{"formula": "Ta5Cu", "sg": "C2/m", "xc": "GGA-PBEsol", "volume [Å³ per atom]": 17}
{"formula": "BaCdSbF", "sg": "P4/nmm", "xc": "PBEsol+D3(BJ)", "volume [Å³ per atom]": 24, "measured": "volume 25.53 Å³/atom (200 K, diffraction)"}
{"formula": "ordered Sc₄.₅Al₁.₅N", "sg": "P-3m1", "xc": "r²SCAN", "volume [Å³ per atom]": 19}
{"formula": "TiRuNi₃Al₃", "sg": "Amm2", "case": "-1.6% [100] uniaxial strain", "xc": "SevenNet-l3i5 (machine-learned potential)", "volume [Å³ per atom]": 13}
{"formula": "hexagonal YSi₂", "case": "-1% [0001] uniaxial strain", "xc": "SevenNet-l3i5 (machine-learned potential)", "volume [Å³ per atom]": 19, "measured": "unstrained YSi2 (P6/mmm): volume 17.53 Å³/atom (diffraction)"}
{"formula": "MnFe₃Co₃Pt", "sg": "P4mm", "xc": "HSE", "remark": "not the ground state; doubtful", "volume [Å³ per atom]": 13}
{"formula": "LaZnHfAs3", "sg": "P21/m", "xc": "r²SCAN", "volume [Å³ per atom]": 23}
{"formula": "K₄AuI₂Cl", "sg": "P-1", "xc": "PET-OMAD-S (machine-learned potential)", "volume [Å³ per atom]": 38}
{"formula": "B2 CuZr", "case": "+1.5% [111] uniaxial strain", "xc": "MEAM (force field)", "volume [Å³ per atom]": 17}
{"formula": "Ru₄NiAl₅", "sg": "C2/m", "case": "-1.5% [010] uniaxial strain", "xc": "r²SCAN", "volume [Å³ per atom]": 13}
{"formula": "Sn₆GeSi₅", "sg": "P3m1", "xc": "GGA-PBEsol", "volume [Å³ per atom]": 27}
{"formula": "Zr₃GeO₈", "sg": "I-42m", "case": "at p = 4.5 GPa", "xc": "GGA-PBEsol", "volume [Å³ per atom]": 11, "measured": "Zr3GeO8 (I-42m) at ambient pressure: volume 10.91 Å³/atom (diffraction)"}
{"formula": "ZrNbSi₂Bi₂", "sg": "P4mm", "xc": "PET-MAD-S 1.6 (machine-learned potential)", "volume [Å³ per atom]": 21}
{"formula": "Bi₂S₂ICl", "sg": "P3m1", "xc": "r2SCAN+D3(BJ)", "volume [Å³ per atom]": 30}
{"formula": "Sc₅Sb₄S", "sg": "I4/m", "xc": "GGA-PBEsol", "volume [Å³ per atom]": 23}
{"formula": "ZnScAlTe₄", "sg": "I-4", "xc": "GGA-PBEsol", "volume [Å³ per atom]": 32}
{"formula": "Pt₃SnSb₂", "sg": "Cmcm", "xc": "GGA-PBEsol", "volume [Å³ per atom]": 20}
{"formula": "ScPd₆Sn₂", "sg": "P-62m", "xc": "HSE", "volume [Å³ per atom]": 17}
{"formula": "CsCuIrCl₆", "sg": "P312", "xc": "SevenNet-l3i5+D3(BJ) (machine-learned potential)", "volume [Å³ per atom]": 29}
{"formula": "Si₂CO₆", "sg": "C2", "case": "(001) in-plane biaxial strain of +1%", "xc": "GGA-PBEsol", "volume [Å³ per atom]": 11}
{"formula": "Li₈Ag", "sg": "I4/mmm", "xc": "PET-OMat-S (machine-learned potential)", "volume [Å³ per atom]": 18}
{"formula": "ordered Sn₀.₅Ge₀.₁₂₅Si₀.₃₇₅", "sg": "Cm", "xc": "GGA-PBEsol", "volume [Å³ per atom]": 27}
{"formula": "Ag₂ZnSiSSe₃", "sg": "Cm", "case": "Cm-type order, 50% pairs of dissimilar atoms", "xc": "PET-OMAD-S (machine-learned potential)", "volume [Å³ per atom]": 23}
{"formula": "CdSe", "sg": "P4₂/mnm", "xc": "HSE", "volume [Å³ per atom]": 31, "measured": "CdSe (P63mc): volume 28.05 Å³/atom (diffraction)"}